Calculated properties

- tetragonal WSi₂: DFT (PBEsol) phonon-limited resistivity at 300 K along the best direction 8.39 μΩ cm, ratio of the highest to the lowest resistivity by direction 1.48, resistivity at 300 K of a square wire 8 nm wide 20.8 μΩ cm
- orthorhombic Hf₃InH₂ [Ama2]: r2SCAN+rVV10 formation energy -0.35 eV/atom
- cubic Cs₂InCrI₆ [Fm-3m]: DFT (r2SCAN) hole mass in the heaviest direction 0.55 mₑ, density-of-states mass of the holes 0.53 mₑ, holes' distance to the next band at their edge 0.79 eV, holes' least distance to the next band, among the states near their edge 0.67 eV
- trigonal NaSr₂As₂H [P3m1]: DFT (r2SCAN) volume 25.4 Å³/atom
- orthorhombic CaZn₂ [Imma]: DFT (r2SCAN) formation energy -0.32 eV/atom; vs experiment: formation enthalpy = -22.5 kcal/mol, or -0.325 eV/atom (298 K)
- tetragonal Ni₂PdCd₂Zn [P4/mmm]: DFT (r2SCAN) density 9.89 g/cm³, cohesive energy 3.03 eV/atom, states at Fermi level 0.417 per eV per atom
- rhombohedral Th₂SnPo [R-3m]: anisotropic Eliashberg theory in r2SCAN superconducting temperature by anisotropic Eliashberg theory in r2SCAN 0.0 K
- trigonal Y₂O₂Se [P-3m1]: PBE0 band gap by PBE0 3.89 eV
- orthorhombic CaBiO₂I [Cmcm]: HSE06, of the electrons alone, at long wavelengths birefringence 0.122, refractive index 2.140
- tetragonal Ru₃Al₂ [I4/mmm]: DFT (r2SCAN) formation energy -0.53 eV/atom
- Lu3H2O3I [R3m]: r2SCAN with spin-orbit coupling spin splitting at the conduction edge in r2SCAN 128 meV, share of the valence edge's spins on one axis in r2SCAN 50 %, spin splitting at the valence edge in r2SCAN 0.000 meV, Rashba coefficient of the valence edge in r2SCAN 0.09 eV Å, valley splitting of the valence edge in r2SCAN 0.000 meV
- cubic Au₂S [Pn-3m]: hybrid DFT (HSE06) volume 24.9 Å³/atom; vs experiment: volume = 21.09 Å³/atom (diffraction)
- SnBrF [Pnma]: the Bethe-Salpeter equation (on r2SCAN's bands) binding energy of the lowest singlet exciton by the Bethe-Salpeter equation 0.342 eV, height of the first bright exciton above the lowest singlet 0.000 meV, total oscillator strength of the first bright exciton 0.55 per nm³, height of the lowest singlet exciton above the lowest triplet 460.6 meV
- orthorhombic CaAuAsO₄ [Cmcm]: DFT (r2SCAN) electronic permittivity by r2SCAN 3.99
- CuPt-ordered GaAlAs₂ [R3m]: an optimally tuned hybrid (PBE-based) tuned share of exact exchange at short range 30.6 %, spread of the Wannier function that it's tuned on 3.02 Å²
- triclinic Cs₂GeSbAs [P-1], temperature: 300: r2SCAN+rVV10 lattice thermal conductivity in its best direction at 300 K by the Boltzmann equation in r2SCAN 1.09 W/(m K), lattice thermal conductivity in its worst direction at 300 K by the Boltzmann equation in r2SCAN 0.37 W/(m K), ratio of the best direction's lattice thermal conductivity to the worst's at 300 K by the Boltzmann equation in r2SCAN 2.92, mean lattice thermal conductivity with one isotope of each element at 300 K by the Boltzmann equation in r2SCAN 0.66 W/(m K), mean width of the phonons, as a share of their frequency, at 300 K by the Boltzmann equation in r2SCAN 3.4 %, share of the lattice thermal conductivity that is tunnelling between modes at 300 K by the Boltzmann equation in r2SCAN 11 %
- hexagonal NaAuTe [P6₃/mmc]: r2SCAN+rVV10 width of the hyperbolic range of photon energy 0.00 eV, chroma C* 5, lightness L* 60, redness a* 1, yellowness b* -5, share of sunlight that a flat surface absorbs 70 %
- cubic MgZrPt₂ [Fm-3m]: r2SCAN, from the optical spectrum plasma energy of the free electrons 6.60 eV
- cubic LiScNiSn [F-43m]: r2SCAN+rVV10, averaged at 300 K mean hole mass 0.41 mₑ
- orthorhombic K₂MgZnP₂ [Pmmn]: a calculation of effective masses (r2SCAN on HSE06's structure, without spin-orbit coupling) hole mass in the lightest direction 0.27 mₑ, hole mass in the heaviest direction 7.10 mₑ, holes' distance to the next band at their edge 0.07 eV, electrons' least distance to the next band, among the states near their edge 0.49 eV, holes' least distance to the next band, among the states near their edge 0.00 eV, mean mass of the heavier carrier in r2SCAN 0.58 mₑ
- monoclinic LaRuSi₂ [P2₁/m]: DFT (r2SCAN) density 6.42 g/cm³, energy above competing phases -25 meV/atom, cohesive energy 5.77 eV/atom, states at Fermi level 0.42 per eV per atom
- orthorhombic IClF₂ [Pnma]: r2SCAN+D4 field gradient Vzz at I -201.96 10²¹ V/m², asymmetry η of the gradient at I 0.24, frequency of ¹²⁷I's highest NQR line 996.6 MHz
- ScCoSi2 [Cmcm]: r2SCAN+rVV10 highest plasma frequency of any direction 5.69 eV, difference between the highest and the lowest plasma frequency 2.86 eV
- orthorhombic BaCl₂ [Pnma]: DFT (r2SCAN) calculated band gap 5.56 eV
- monoclinic Cs₂HI₃Cl₂ [C2/m]: DFT (r2SCAN) electronic permittivity by r2SCAN 3.40
- tetragonal HfTiSb [I4/mmm]: r2SCAN+rVV10 largest atomic moment 0.09 μB, magnetisation 0.02 T, size of the spin polarisation at Fermi level 8 %
- orthorhombic NbO₂Br [Pnma], temperature: 300: Boltzmann equation in PET-MAD, on a structure that the potential relaxed and DFT didn't mean lattice thermal conductivity at 300 K by the Boltzmann equation in a learned potential 6.43 W/(m K), lattice thermal conductivity in its best direction at 300 K by the Boltzmann equation in a learned potential 10.04 W/(m K), lattice thermal conductivity in its worst direction at 300 K by the Boltzmann equation in a learned potential 1.42 W/(m K), ratio of the best direction's lattice thermal conductivity to the worst's at 300 K by the Boltzmann equation in a learned potential 7.06, mean lattice thermal conductivity with one isotope of each element at 300 K by the Boltzmann equation in a learned potential 6.47 W/(m K), mean width of the phonons, as a share of their frequency, at 300 K by the Boltzmann equation in a learned potential 2.3 %
- cubic NaCaAu₄ [F-43m]: anisotropic Eliashberg theory in PBEsol superconducting temperature by anisotropic Eliashberg theory 0.0 K
- monoclinic PbCu₂O₂ [C2/c]: hybrid DFT (HSE06) calculated band gap 1.57 eV; vs experiment: band gap = 1.7 eV (powder, optical measurement)
- orthorhombic Tl₂Ba₃N₄ [Pnna]: DFT (r2SCAN) calculated band gap 0.96 eV
- rhombohedral BiSb [R3m]: r2SCAN+D4 contrast of the reflectance between polarisations at 1064 nm 12 points
- delta-NbN: DFT (r2SCAN) width of the hyperbolic range of photon energy 0.00 eV, chroma C* 2, lightness L* 96, redness a* -1, yellowness b* 2, least plasma energy over polarisations 10.01 eV